{"compound": "Zr2Zn3Ga3", "space_group": "Pmmm, no. 47", "system": "neutral gallium-site vacancy (V_Ga) (next to 2 Ga, 6 Zn and 4 Zr), 32-atom cell, chemical potentials of the pure elements", "method": "GGA-PBEsol", "defect formation energy [eV]": 2.2}
{"compound": "CoPdNi", "space_group": "P3m1, no. 156", "method": "GGA-PBEsol", "length of lattice vector a [Å]": 2.593, "unit-cell parameter c [Å]": 24.77}
{"compound": "LaAuGaAl2", "system": "(100) film, about 9 Å thick ({100} on the underlying tetragonal axes), with Zn for the outermost Al", "method": "HSE06 hybrid DFT", "calculated electronic band gap [eV]": 0.0}
{"compound": "La2Cu2P3", "space_group": "P-1, no. 2", "system": "antimony-on-phosphorus substitution (Sb_P) (8-fold site), 1 in every 12 substituted", "method": "HSE12s", "electronic DOS in a window of about ±0.4 eV centered on the Fermi energy [states/eV per atom]": 0.056}
{"compound": "Sc5Bi(010) slab", "space_group": "Cmmm, no. 65", "system": "20.9 Å slab", "method": "HISS", "remark": "doubtful: it includes the strain energy of another functional's geometry", "E_surf [J/m2]": 1.5}
{"compound": "Zr2TiPt9", "space_group": "P-3m1, no. 164", "method": "GGA-PBEsol", "mean atomic volume [Å3/atom]": 16}
{"compound": "CaNi2O5", "space_group": "Pmmn, no. 59", "method": "GGA-PBEsol", "remark": "doubtful", "minimum optical phonon frequency ω_min at the Γ point (imaginary modes negative) [cm^-1]": 69.99}
{"compound": "Ta4C2N", "space_group": "R-3m", "method": "BEEF-vdW", "electronic DOS in a window of about ±0.2 eV centered on the Fermi energy [states/eV per atom]": 0.309}
{"compound": "TiVMo2N4(11-20) slab", "space_group": "P3m1, no. 156", "system": "5.6 Å slab", "method": "HSEsol+SOC", "electronic DOS in a window of about ±0.2 eV centered on the Fermi energy [states/eV per atom]": 0.320}
{"compound": "BaPt", "space_group": "P63/mmc, no. 194", "lab value": "volume = 30.01 Å³/atom (293 K, diffraction)", "method": "SCAN+rVV10", "mean atomic volume [Å3/atom]": 29}
{"compound": "TaNbAgS4", "system": "neutral silver on the niobium site (Ag_Nb) in a sheet, 28 atoms per supercell", "method": "HSE06 hybrid DFT", "remark": "doubtful", "workfunction [eV]": 5.5}
{"compound": "TiAg4", "space_group": "I4/m", "system": "(100) surface, 9.6 Å film", "method": "HSE06 hybrid DFT", "workfunction [eV]": 4.3}